Mg2Rh3In (space group Cmmm), -0.75% uniaxial strain along [100] | r²SCAN | distance from rhodium to the furthest atom in its first coordination sphere: 2.730 Å | average lateral strain: 0.213 %
Ti3Ge (space group No. 221) | LDA (remark: doubtful) | ⟨v_F⟩: 2.165 10⁵ m/s
BaPtZnIn (space group R3m), -0.75% uniaxial strain along [0001] | r2SCAN+SOC | near-Fermi-level density of states (DOS, window half-width ≈ 0.2 eV): 0.435 states/eV per atom | ⟨v_F⟩: 5.054 10⁵ m/s | E_strained − E_unstrained: 0.309 meV per atom | tension-positive uniaxial stress: -0.445 GPa
CaMgVI6 (space group No. 149), +2% biaxial strain in (0001), no Poisson relaxation | HSE06+D3 | average nearest-neighbor distance: 2.931 Å | smallest first-neighbour distance of magnesium: 2.953 Å | distance from magnesium to the furthest atom in its first coordination sphere: 2.953 Å
CaGaAlTe4 (space group No. 125) | DD-r2SCANH+SOC | calculated bandgap: 1.61 eV
Hf3C2 (space group No. 160) | GGA-PBEsol | theoretical density: 12.70 g/cm³ | average nearest-neighbor distance: 2.233 Å | unit-cell parameter a: 3.273 Å | c-axis lattice parameter: 23.66 Å | mean first-shell distance ⟨R⟩ for the Hf site: 2.276 Å
TaCo2Al (space group No. 225), ε_biax = -1.5% in the (001) plane | r²SCAN | net spin moment: 0.50 μB per atom [experiment: unstrained TaCo2Al (Fm-3m): saturation moment per atom 0.375 μB]
YZn3N3 (space group P63/mmc) | HSE06 | E_form: -0.52 eV/atom